- GaAuMnLi (space group F-43m, cubic): r²SCAN mass density 9.07 g/cc, decomposition energy (negative if stable) 31 meV atom⁻¹, E_coh per atom 3.16 eV per atom, DOS at EF 0.23 per eV per atom
- potassium tetrafluoroferrate(III) (space group P21/c, monoclinic): r2SCAN+rVV10 V/N 14.0 Å³/atom [experiment: KFeF4 (Pmn21): volume 15.11 Å³/atom (diffraction)]
- WRb2NF5 (space group I4mm, tetragonal): an optimally tuned hybrid (PBE-based, with a spin-orbit correction) excess of the minimum direct energy gap over Eg as predicted by the optimally tuned hybrid 0.09 eV
- potassium tetrabromomercurate (space group Fd-3m, cubic): HSE06 calculated lowest direct bandgap 3.43 eV